Formula	Space group	System	Theory	Remark	Result	measured
B2 PdMn	Pm3̄m, cubic	under biaxial strain of -3% in the (111) plane	WC	not the ground state	magnetic moment 2.16 μ_B/atom	-
Fe2BC	P-6m2	-	EV93	-	electronic DOS in a window of about ±0.4 eV centered on the Fermi energy 0.542 states/eV per atom; near-E_F spin polarization 4.76 %; max. atomic spin moment m_s 0.460 Bohr magnetons	-
RbLuTe2	P63/mmc	-	MACE-MPA-0 (machine-learned potential)	-	G_H 14.86 GPa; Hill-averaged Young's modulus 37.73 GPa; c11 45.31 GPa; c12 16.22 GPa; c13 17.58 GPa; c33 52.66 GPa	-
Rh₅Cr	P4/mmm, tetragonal	-1.2% strain applied along the [100] axis	LDA	-	electronic DOS in a window of about ±0.2 eV centered on the Fermi energy 1.158 states/eV per atom	-
CoLa₂O₄	Cmce, orthorhombic	opposite spins on successive (001) layers	PBEsol	-	volume 12.9 Å^3/atom	CoLa2O4 (Cmce): volume 13.50 Å³/atom (diffraction)
Pd₃S	Cmcm, orthorhombic	under biaxial strain of +1% in the (010) plane	r²SCAN-L	-	electronic DOS in a window of about ±0.2 eV centered on the Fermi energy 0.408 states/eV per atom	-
Ti₂ZrNbO₈	P422, tetragonal	-	TM	-	max. atomic spin moment m_s 0.730 Bohr magnetons	-
GaInNa₂S₄	Amm2, orthorhombic	-	r²SCAN	-	calculated band-gap energy 2.00 eV	-
Ba2GaSe4	P21/c	-	PET-OMat-S (machine-learned potential)	-	heat of formation -1.43 eV per atom	-
MnV₂Ti	Fm3̄m, cubic	-	HSE06	-	electronic DOS in a window of about ±0.2 eV centered on the Fermi energy 1.147 states/eV per atom; Fermi-surface average of v_F 4.212 10⁵ m/s	-
C₂₀H₁₄S₂	P2₁/c, monoclinic	at p = 1 GPa	rVV10	-	conduction-band effective mass 1.74 m_0	-
CuAg	R3̄m, rhombohedral	uniaxial ε_[0001] = +1.5%, ε_⊥ = 0	r²SCAN	-	electronic DOS in a window of about ±0.2 eV centered on the Fermi energy 0.274 states/eV per atom; Fermi-surface average of v_F 12.84 10⁵ m/s; E_strain 1.907 meV per atom; uniaxial stress (+ tensile, − compressive) 3.077 GPa	-
AlBNP	C2/m, monoclinic	-	r²SCAN	-	conduction-band effective mass 0.57 m_0	-
Mn2C	Pnnm	spins 90° spiral	r²SCAN	doubtful	energy relative to the solution from a ferromagnetic initial guess 146.0 meV per Mn atom	-
GaNiCr₄S₈	F4̄3m, cubic	-	r²SCAN	doubtful: the run may have ended in a false, metastable or unconverged electronic or spin state	electronic DOS in a window of about ±0.4 eV centered on the Fermi energy 0.266 states/eV per atom; near-E_F spin polarization -82.30 %; max. atomic spin moment m_s 2.877 Bohr magnetons	-
C12Cl8N4S2	C2/m	-	HSE06+D3(BJ)	-	calculated E_g^dir 0.971 eV	-
Ag2SnSbSe4	P2/m	-2.4% biaxial strain in the (001) plane	PBEsol	-	volume 22.0 Å^3/atom	-
Ga2TeSe	P-3m1	at 2 GPa	GW (G0W0@r²SCAN)	-	calculated E_g^dir 1.246 eV	GaTe0.5Se0.5 (alloy, monoclinic, C2/m): band gap 1.8 eV (nanostructure, photoluminescence)
Mn₂N	P3̄1m, trigonal	120° spin configuration	PBEsol	-	max. atomic spin moment m_s 1.589 Bohr magnetons; energy relative to the solution from a ferromagnetic initial guess -15.02 meV per Mn atom; electronic DOS in a window of about ±0.2 eV centered on the Fermi energy 1.082 states/eV per atom	Mn2N (orthorhombic, Pbcn): ordered moment 1.6 μB (for Mn, 120 K)
SbSeCl	P6₃mc, hexagonal	-	r²SCAN+D3(BJ)	-	G_H 14.02 GPa; Hill-averaged Young's modulus 35.59 GPa; c11 63.62 GPa; c12 24.20 GPa; c13 13.09 GPa	-
Mg2NiCu	Fm-3m	-	EAM (force field)	-	volume 16.9 Å^3/atom	-
Ru2Ir9Co	P4/mmm	at 4.5 GPa	r²SCAN	-	lattice constant a 3.807 angstrom; unit-cell parameter c 11.40 angstrom; mass per unit volume 20.00 g/cm³; mean nearest-neighbour (NN) spacing 2.677 angstrom; shortest Co–neighbor distance in the first coordination shell 2.676 angstrom; longest Co bond length in the first coordination shell 2.692 angstrom	-
CaPdInGe	R3m	-	PET-MAD-S 1.6 (machine-learned potential)	-	lowest q = 0 optical phonon frequency ν_opt (minus sign if imaginary) 74.65 1/cm	-
NbU₂	I4/mmm, tetragonal	-	HSE06	-	volume 19.3 Å^3/atom	-
FeCl₂	-	two-dimensional structure, at the lattice parameters of CuCl₂	LDA	-	work function 5.77 eV	-
ZrMn₂CSi	Cmcm, orthorhombic	FM spin arrangement	PBEsol	-	magnetic moment 0.37 μ_B/atom	-
C₆H₆N₄O₂	P1̄, triclinic	under biaxial strain of -1% in the (100) plane	rVV10	-	volume 9.0 Å^3/atom	unstrained C6H6N4O2 (P-1): volume 9.31 Å³/atom (153 K, diffraction)
Ga₂CoMgSr	P4/mmm, tetragonal	opposite spins on successive (001) layers	PBEsol	-	max. atomic spin moment m_s 0.008 Bohr magnetons; energy relative to the ferromagnetically initialized state 2.47 meV per Co atom	-
TiBiF₆	R3̄, rhombohedral	uniaxial ε_[0001] = +1.5%, ε_⊥ = 0	r²SCAN	-	magnetic moment 0.12 μ_B/atom	-
Pb₄Fe₄LaCa	P4/mmm, tetragonal	-	PBEsol+DMFT	-	largest paramagnetic-state d-shell local moment at long times 2.463 Bohr magnetons; maximum equal-time d-shell moment 2.679 Bohr magnetons	-
ordered Sn₀.₄Ge₀.₆Te	Immm, orthorhombic	-	MS-B86bl	-	volume 28.4 Å^3/atom	-
Ga₃Pd₂RhSc₃	P6̄2m, hexagonal	-	LDA	-	calculated band-gap energy 0.00 eV	-